We ran r2SCAN meta-GGA on ordered Mg0.4Zn0.6S0.8Te0.2 (space group R3m) and found that its calculated smallest direct gap is 0.716 eV.

When AlRbC2O6 (space group R-3) is calculated with mBJ, the calculated smallest direct gap is 7.190 eV.

We ran r2SCAN50 on PbZnAg2S4 (space group I-4) (-0.5% biaxial strain in the (001) plane) and found that its calculated smallest direct gap is 3.054 eV.

When PtZr3Se8 (space group P-3m1) is calculated with HISS, the calculated smallest direct gap is 1.700 eV.

We ran HSE06 hybrid DFT on tetragonal barium peroxide (space group I4/mmm) (-1.5% biaxial strain in the (110) plane) and found that its calculated smallest direct gap is 3.751 eV, its energy relative to the unstrained cell is 3.979 meV/atom and its mean in-plane stress, positive in tension is -2.436 GPa.

When LiLuS2 (space group I41/amd) is calculated with HSE06 hybrid DFT, the calculated smallest direct gap is 2.991 eV.

We ran r2SCAN meta-GGA on ordered K0.5Rb0.5AlTe2 (space group P2/m) and found that its calculated smallest direct gap is 2.338 eV.

We ran DD-r2SCANH on Sr4Cl3FAt4 (space group I-42m) and found that its calculated smallest direct gap is 5.233 eV.

When TeS2 (space group R-3m) (+3.6% uniaxial strain along [11-20], other dimensions held) is calculated with HSE06+D3, the calculated smallest direct gap is 1.045 eV, the energy relative to the unstrained cell is 9.659 meV/atom and the uniaxial stress, positive in tension is 3.354 GPa.

When Bi4SnS7 (space group P-3m1) (+1.2% uniaxial strain along [11-20]) is calculated with rVV10, the calculated smallest direct gap is 0.486 eV.

When GaInS3 (space group Cmc2_1) is calculated with HSE06+D3(BJ), the calculated smallest direct gap is 2.990 eV. Measurements on GaInS3 (P61) find a band gap of 2.73 eV (imaging spectroscopic ellipsometry).

When wurtzite zinc(II) oxide (-2.25% biaxial strain in the (10-10) plane, other dimensions held) is calculated with DD-r2SCANH, the calculated smallest direct gap is 3.477 eV. In experiments on unstrained ZnO (P63mc), the band gap is 3.37 eV (300 K).

We ran r2SCAN+D3(BJ)-ATM on GaLaOTe2 (space group Pca2_1) and found that its calculated smallest direct gap is 0.942 eV.

We ran QSGW on Ni3Ti2ZrSi3 (space group P3m1) (+3% biaxial strain in the (0001) plane) and found that its calculated smallest direct gap is 1.289 eV.

We ran r2SCAN meta-GGA on AlInCdSe4 (space group I-4) and found that its calculated smallest direct gap is 1.917 eV.

We ran LC-ωPBE on lead titanium oxide (space group P2_1/m) and found that its calculated smallest direct gap is 9.137 eV.